Computed values

We ran PET-OMat-S (machine-learned potential) on MnFe3B4 [Pm] (+1% biaxial strain in the (001) plane) and found that its mean atomic volume is 8.2 Å^3/atom.

We ran PBE on Co2PbBi3 [Pnnm] and found that its E_f is 0.26 eV/atom.

When γ-Co₂Zn₁₁ is calculated with SevenNet-l3i5 (machine-learned potential), the E_f is -0.11 eV/atom.

We ran r²SCAN on a two-dimensional (2D) nanosheet of ordered FeSe₀.₅Te₀.₅ and found that its maximum local spin moment is 3.140 μB.

When KAgI₂ [P-3m1, no. 164] is calculated with SCAN, the softest optical mode frequency at q = 0 (negative if unstable) is -36.76 cm^-1.

When trigonal Te [P3121] (-1% uniaxial strain along [1-100]) is calculated with LDA, the mean atomic volume is 31.2 Å^3/atom. In experiments on unstrained Te (P3121), the volume is 33.94 Å³/atom (diffraction).

We ran LAK on wurtzite AlN (external pressure of 10 GPa) and found that its G_VRH is 140.7 GPa, its polycrystalline Young's modulus (Hill) is 354.4 GPa, its c11 is 459.2 GPa, its c12 is 171.6 GPa and its c13 is 133.4 GPa. Measurements on AlN (P63mc) at ambient pressure find a shear modulus of 131 GPa and a C13 of 100 GPa. Measurements on AlN (hexagonal, P63mc) at ambient pressure find a Young's modulus of 350 GPa (ceramic, approximate). Measurements on AlN (wurtzite, P63mc) at ambient pressure find a C11 of 410 GPa (300 K) and a C12 of 149 GPa (298 K).

When LiBO₂ [P2₁/c, no. 14] is calculated with r²SCAN, the electron band mass is 0.63 m_e.